{"compound": "gold gallium aluminum chloride (Au6GaAlCl12)", "space_group": "#166", "method": "DFT-PBEsol", "formation energy from the elements [eV/atom]": -0.2}
{"compound": "Hf2SSe2Te", "space_group": "#156", "method": "PET-MAD-S 1.6 (machine-learned potential)", "remark": "doubtful: it includes the strain energy of another functional's geometry", "formation energy from the elements [eV/atom]": -1.3}
{"compound": "zirconium nitride (ZrN)", "space_group": "#194", "system": "started as NiAs type", "method": "DFT-PBEsol", "formation energy from the elements [eV/atom]": -1.6, "expt.": "ZrN (Fm-3m): formation enthalpy -372 kJ/mol (298 K)"}
{"compound": "sodium lithium manganese telluride (NaLiMn2Te4)", "space_group": "#6", "method": "DFT-PBEsol", "remark": "doubtful: it includes the strain energy of another functional's geometry", "formation energy from the elements [eV/atom]": -0.2}
{"compound": "indium manganese lead telluride (In2MnPbTe4)", "space_group": "#121", "method": "DFT-PBE", "remark": "doubtful: it includes the strain energy of another functional's geometry", "formation energy from the elements [eV/atom]": -0.1}
{"compound": "rutile germanium dioxide", "method": "DFT-r2SCAN", "remark": "doubtful: it includes the strain energy of another functional's geometry", "formation energy from the elements [eV/atom]": -1.8, "expt.": "formation enthalpy -580.2 kJ/mol, or -2.0045 eV/atom (crII, 298.15 K)"}
{"compound": "TaNb3As2N2", "space_group": "#8", "method": "DFT-PBE", "remark": "doubtful: it includes the strain energy of another functional's geometry", "formation energy from the elements [eV/atom]": -0.6}
{"compound": "Bi2InSb3Te9", "system": "free-standing 2D crystal", "method": "r²SCAN+rVV10", "remark": "doubtful: it includes the strain energy of another functional's geometry", "formation energy from the elements [eV/atom]": -0.2}
{"compound": "cadmium iodide (CdI2)", "system": "free-standing 2D crystal", "method": "DFT-PBEsol", "formation energy from the elements [eV/atom]": -0.8}
{"compound": "hafnium vanadium nitride (Hf3VN4)", "space_group": "#44", "method": "DFT-PBE", "remark": "doubtful: it includes the strain energy of another functional's geometry", "formation energy from the elements [eV/atom]": -1.6}
{"compound": "barium calcium tin oxide (Ba2CaSn3O9)", "space_group": "#164", "method": "SevenNet-0 (machine-learned potential)", "formation energy from the elements [eV/atom]": -2.2}
{"compound": "barium hafnium titanium oxide (Ba3HfTi2O9)", "space_group": "#35", "method": "DFT-PBEsol", "formation energy from the elements [eV/atom]": -3.3}